Computed values

formula & space group & method & theoretical energy gap [eV] & experiment \\
\hline
Pb$_{7}$Bi$_{4}$Se$_{13}$ & C2/m & PBE & 0.5 & optical gap 0.23 eV (at an unstated temperature, by diffuse reflectance) \\